Calculated properties

compound & space group & case & lab value & method & remark & result \\
\hline
Ba-I & - & at 4.5 GPa & - & GGA-PBEsol & - & Fermi-surface average of vF 4.678 10⁵ m/s; directionally averaged bare plasma frequency 4.253 eV; ρ × λ (directional average) 14.79 10⁻¹⁶ Ω m² \\
TiTaSi2 & P4/mmm, tetragonal & on the lattice of TiTaAl2 & - & r2SCAN meta-GGA & doubtful & Fermi-surface average of vF 4.535 10⁵ m/s \\
L12 TiPd3 & Pm-3m & - & - & vdW-DF-cx & - & Fermi-surface average of vF 2.515 10⁵ m/s \\
α-Ti & P63/mmc & at 3 GPa & - & r2SCAN meta-GGA & doubtful & Fermi-surface average of vF 3.068 10⁵ m/s \\
alpha′-Ag3In & - & at 7.5 GPa & Ag3In (alloy, P63/mmc) at ambient pressure: Young's modulus 82.3 GPa (303 K, nanoindentation) & GGA-PBEsol & - & Fermi-surface average of vF 12.77 10⁵ m/s; G_Hill 36.69 GPa; E_VRH 101.6 GPa; c11 167.4 GPa; c12 135.1 GPa; c44 63.02 GPa \\
CrB-type CaSi & Cmcm, orthorhombic & at 6 GPa & - & r2SCAN meta-GGA & doubtful & Fermi-surface average of vF 3.578 10⁵ m/s \\
hcp Cd & P63/mmc & +1.5% biaxial strain in the (10-10) plane & - & GGA-PBEsol & - & Fermi-surface average of vF 13.02 10⁵ m/s; directionally averaged bare plasma frequency 7.990 eV; ρ × λ (directional average) 11.59 10⁻¹⁶ Ω m²; mean in-plane stress σ∥ (positive = tensile) 1.645 GPa \\
alpha-Ta2C & P-3m1, trigonal & +2% uniaxial strain along [0001] & - & GGA-PBE & doubtful & Fermi-surface average of vF 3.937 10⁵ m/s \\
hexagonal close-packed La & - & -2.25% biaxial strain in the (10-10) plane & - & r2SCAN meta-GGA & doubtful & Fermi-surface average of vF 3.241 10⁵ m/s \\
TiAl3-type TaGa3 & - & - & - & GGA-PBE & doubtful & Fermi-surface average of vF 3.716 10⁵ m/s \\
beta-PdCu & - & -1.5% biaxial strain in the (110) plane & - & DFT-LDA & - & Fermi-surface average of vF 3.783 10⁵ m/s \\
D022 VAl3 & I4/mmm, tetragonal & -2.4% uniaxial strain along [110] & - & r2SCAN meta-GGA & - & Fermi-surface average of vF 2.282 10⁵ m/s; strain energy per atom 8.717 meV/atom; tension-positive uniaxial stress -8.330 GPa \\
B2 CoAl & Pm-3m & +2.25% uniaxial strain along [110] & - & BLYP & doubtful & Fermi-surface average of vF 2.720 10⁵ m/s \\
AuCu3-type YIn3 & Pm-3m & on the lattice of YSn3 & - & r2SCAN meta-GGA & - & Fermi-surface average of vF 7.027 10⁵ m/s; G_Hill 22.43 GPa; E_VRH 58.11 GPa; c11 78.41 GPa; c12 31.72 GPa; c44 21.84 GPa \\
ZrAu2In & Fm-3m & on the lattice of ZrCu2In & - & LDA (VWN)+SOC & doubtful & Fermi-surface average of vF 7.284 10⁵ m/s \\
Pb & I4_1/amd, tetragonal & - & - & GGA-PBE & doubtful & Fermi-surface average of vF 12.59 10⁵ m/s \\
fcc Ag & - & at 3 GPa & Ag (Fm-3m) at ambient pressure: plasma energy 9.2 eV (optical constants) & GGA-PBEsol & - & Fermi-surface average of vF 14.23 10⁵ m/s; directionally averaged bare plasma frequency 9.305 eV; ρ × λ (directional average) 8.220 10⁻¹⁶ Ω m² \\
MoRu2Al & Fm-3m & - & - & WC & - & Fermi-surface average of vF 2.312 10⁵ m/s \\
tetragonal TiH2 & - & - & - & DFT-LDA & doubtful & Fermi-surface average of vF 2.180 10⁵ m/s \\
BaSi & Cmcm, orthorhombic & - & - & GGA-PBEsol & doubtful & Fermi-surface average of vF 2.828 10⁵ m/s \\
Pt2CuAl & I-4m2 & - & - & r2SCAN meta-GGA & doubtful & Fermi-surface average of vF 7.208 10⁵ m/s \\
L11 PtCu & R-3m & +1.5% uniaxial strain along [0001] & - & GGA-PBE & - & Fermi-surface average of vF 7.483 10⁵ m/s; strain energy per atom 1.960 meV/atom \\
TaMoW2 & P4/mmm, tetragonal & - & - & vdW-DF-cx & doubtful & Fermi-surface average of vF 7.940 10⁵ m/s \\
B2 TiOs & Pm-3m & - & - & GGA-PBEsol & doubtful & Fermi-surface average of vF 6.886 10⁵ m/s \\